Computed values

| formula | space group | system | measured | method | remark | result |
|---|---|---|---|---|---|---|
| AlHfZn | I4mm | - | - | r2SCAN | - | electrical resistivity at 300 K 17.9 uOhm cm |
| ScInB2Sb4 | I-42m | - | - | r2SCAN | - | formation energy 0.16 eV per atom |
| CaMnF6 | R-3 | +0.5% biaxial strain in the (0001) plane | - | r2SCAN | doubtful: it relaxed to a cell whose proportions differ from the given one's by over 8% | magnetic moment 0.38 Bohr magnetons per atom |
| AuZr3 | P4/mmm | - | - | PBEsol | - | ΘD (elastic) 270.8 K |
| NbTaC | P-1 | - | - | SevenNet-l3i5 (machine-learned potential) | - | cell volume per atom 14.2 Å^3/atom |
| GaZr2O | Cm | - | - | HISS | - | cell volume per atom 15.7 Å^3/atom |
| Cs2Te5 | C2/m | - | - | MS2 | - | directionally averaged hole effective mass (harmonic mean) 0.452 m₀ |
| HfZr2VN4 | P2/m | - | - | HSE06 | - | cell volume per atom 11.3 Å^3/atom |
| Zn3Pt | Pmm2 | - | - | PBEsol | - | bulk modulus K 149 GPa |
| Hg2BeSe2Te | Imm2 | - | - | PBEsol | - | lowest ω_opt(Γ) (< 0 if imaginary) 25.29 cm-1 |
| Mo3Ti | Fm-3m | - | - | HSE06 | - | near-Fermi-level density of states (DOS, window half-width ≈ 0.2 eV) 0.725 states/eV per atom; average vF 6.230 10⁵ m/s |
| 1T-MoTe2 | P-3m1 | - | MoTe2 (P63/mmc): volume = 24.96 Å³/atom (diffraction) | r2SCAN+rVV10 | - | cell volume per atom 25.8 Å^3/atom |
| Ti2CaS5 | C2 | - | - | PBEsol | - | formation energy -1.41 eV per atom |
| Rh2PdZn3 | P4/mmm | +1% biaxial strain in the (100) plane, other dimensions held | - | HSE06 | - | near-Fermi-level density of states (DOS, window half-width ≈ 0.2 eV) 0.296 states/eV per atom; strain energy 3.115 meV/atom; average in-plane stress (tensile positive) 3.527 GPa |
| Hg4BeSTe4 | Imm2 | - | - | PET-OMat-S (machine-learned potential) | - | cell volume per atom 31.5 Å^3/atom |
| GaAs | P42/mnm | ε_biax = +3.6% in the (001) plane, all other strains zero | - | r2SCAN | - | strain energy 27.50 meV/atom; average in-plane stress (tensile positive) 4.734 GPa |